Simulation summary

HSE06+D3 predicts that MoTe2 (R3m) has a calculated E_gap of 0.92 eV. In the lab, MoTe2 (2H hexagonal, P63/mmc) shows a band gap of 0.83 eV. G0W0 with spin-orbit coupling gives NaLi2As (Fm-3m) a calculated E_gap of 2.32 eV. HSE predicts that LiSr7GdMg7O16 (Pm) has a calculated E_gap of 4.29 eV. HSE predicts that Sn3Ge20 (Pm-3n) has a calculated E_gap of 1.73 eV. r²SCAN+rVV10 gives Ba2La4O3N3 (P-3m1) a calculated E_gap of 0.00 eV. HSE gives K7Na8MoC16 (Pm) a calculated E_gap of 1.93 eV. r²SCAN gives Sr3RhPt2Sn3 (P-62m) a calculated E_gap of 0.00 eV. HSE gives TaCu3Po4 (P-43m) a calculated E_gap of 1.42 eV. r²SCAN predicts that Al2VO5 (Cmcm) has a calculated E_gap of 0.57 eV. r²SCAN gives SrPa2O6 (I4/mmm) a calculated E_gap of 2.51 eV. HSE gives SnNbS2 (P6_3/mmc) a calculated E_gap of 0.00 eV. r²SCAN predicts that Mg3MoO6 (R3) has a calculated E_gap of 2.82 eV. HSE predicts that LaYAl2O6 (P2_1/m) has a calculated E_gap of 6.07 eV. r²SCAN predicts that Ti10O9 (C2/m) has a calculated E_gap of 0.00 eV. HSE predicts that Tm2SiO5 (C2/c) (remark: 4f levels left out) has a calculated E_gap of 6.42 eV. r²SCAN+rVV10 predicts that ZrBr3 (Fddd) has a calculated E_gap of 0.41 eV.